compound  space group  case  expt.  method  remark  cell volume per atom [Å³/atom]
Sc2Ga3  Immm  -  -  DFT-PBEsol  -  18.5
intermetallic Pd9HfPb2  #164  -  -  DFT-r2SCAN  -  16.6
hafnium tantalum nitride Hf4TaN4  #87  -  -  DFT-PBEsol  -  12.3
Sr2FeAsO6  #87  non-spin-polarized  -  DFT (LDA)  -  10.6
cobalt fluoride CoF2  #205  parallel spins  CoF2 (P42/mnm): volume = 11.68 Å³/atom (diffraction)  DFT-PBEsol  -  10.2
CuPN2  #122  under biaxial strain of -2.4% in the (001) plane  -  DFT-r2SCAN  -  9.3
cubic K2ReCl6  -  -  volume = 26.64 Å³/atom (diffraction)  DFT-HSE06  not the ground state  27.7
indium tin antimonide InSnSb  #8  -  -  DFT-PBEsol  -  27.0
intermetallic Pd2Rh2Cu  #63  -  -  DFT-PBEsol  -  13.5
Zr4ZnCdS  P-1  -  -  DFT-HSE06  -  20.5
Pb  #223  -  Pb (Fm-3m): volume = 30.32 Å³/atom (diffraction)  DFT-PBEsol  -  30.6
vanadium nickel silicide VNiSi  #62  -  -  DFT-PBEsol  -  11.9
tungsten vanadium carbide WV2C  #63  -  -  DFT-r2SCAN  -  11.3
calcium antimonide CaSb4  #14  -  -  DFT-r2SCAN  -  36.6
intermetallic Ni7Cd  #225  -  -  TM  -  11.4
intermetallic HfPb  #63  -  -  PET-OMat-S (machine-learned potential)  -  23.9
Ta2Sn3Te10  P-3m1  -  -  rev-vdW-DF2  -  29.9
cubic Laves phase ZrMo2  -  -  volume = 18.20 Å³/atom (diffraction)  MACE-MPA-0 (machine-learned potential)  -  18.3
calcium cobalt germanide CaCo2Ge2  #139  -  -  HISS  -  15.7
intermetallic TiCo5  #216  -  -  DFT (LDA)  -  10.9
calcium gold antimonide Ca4Au3Sb  #139  -  -  DFT-r2SCAN  -  24.8
Sn2ZrSSe5  #156  -  -  rev-vdW-DF2  -  26.0
scandium indium germanide Sc5In4Ge  #123  under biaxial strain of -1.5% in the (110) plane  -  DFT-PBEsol  -  20.5
Co2AgCu2  I4mm  -  -  DFT-r2SCAN  -  12.5